Calculations on NaSn2As2 (R-3m) (-1.5% biaxial strain in the (0001) plane) with r2SCAN yield an a-axis length of 3.967 angstrom, a c of 27.88 angstrom, a ρ_calc of 5.378 g/cc, a mean nearest-neighbour distance of 2.750 angstrom, a shortest bond length from Sn to its first coordination sphere of 2.670 angstrom and a longest Sn–neighbour distance in the first coordination sphere of 2.670 angstrom. When unstrained NaSn2As2 (trigonal layered, SnAs bilayers, R-3m) is measured, a = 4.004, c = 27.594 Å (hexagonal setting, powder XRD).
Calculations on MnCo4Ni3 intermetallic (P-4m2) (uniaxial strain ε = -1% along [001]) with PBEsol yield an a-axis length of 3.519 angstrom, a c of 6.835 angstrom, a ρ_calc of 9.159 g/cc, a mean nearest-neighbour distance of 2.426 angstrom, a shortest bond length from Co to its first coordination sphere of 2.400 angstrom and a longest Co–neighbour distance in the first coordination sphere of 2.506 angstrom.
Calculations on silver zinc oxide (Ag2ZnO2) (P2_1/c) ((100) in-plane biaxial strain of -2%) with PBE yield an a-axis length of 8.650 angstrom, a unit-cell edge length b of 5.652 angstrom, a c of 6.111 angstrom, a ρ_calc of 6.970 g/cc, a mean nearest-neighbour distance of 2.055 angstrom and a shortest bond length from O to its first coordination sphere of 1.945 angstrom.
With PBE, we obtain for NbWO5 (I4mm) an a-axis length of 5.282 angstrom, a c of 9.379 angstrom, a ρ_calc of 4.528 g/cc and a mean nearest-neighbour distance of 1.886 angstrom.
With PBE, we obtain for CsTlClF2 (Imm2) an a-axis length of 7.670 angstrom, a unit-cell edge length b of 9.692 angstrom, a c of 7.423 angstrom, a ρ_calc of 4.944 g/cc and a mean nearest-neighbour distance of 2.530 angstrom.
Calculations on SrCa3Zn2N4 (Amm2) (+1.5% biaxial strain in the (001) plane) with r2SCAN yield an a-axis length of 5.250 angstrom, a unit-cell edge length b of 5.259 angstrom, a c of 12.54 angstrom, a ρ_calc of 3.785 g/cc, a mean nearest-neighbour distance of 2.060 angstrom and a shortest bond length from Sr to its first coordination sphere of 2.502 angstrom.
With PBEsol, we obtain for hafnium titanate (C2/m) (uniaxial strain ε = +1.5% along [010]) an a-axis length of 10.67 angstrom, a unit-cell edge length b of 3.936 angstrom, a c of 7.729 angstrom, a ρ_calc of 6.377 g/cc, a mean nearest-neighbour distance of 1.963 angstrom and a shortest bond length from Hf to its first coordination sphere of 2.029 angstrom. In the lab, unstrained HfTiO4 (Pbcn) shows a density of 7.21 g/cm³.
With PBE, we obtain for zinc hafnium tin oxide (Zn2HfSnO6) (R3) an a-axis length of 5.340 angstrom, a c of 14.41 angstrom, a ρ_calc of 7.335 g/cc, a mean nearest-neighbour distance of 2.005 angstrom, a shortest bond length from Sn to its first coordination sphere of 2.081 angstrom and a longest Sn–neighbour distance in the first coordination sphere of 2.107 angstrom.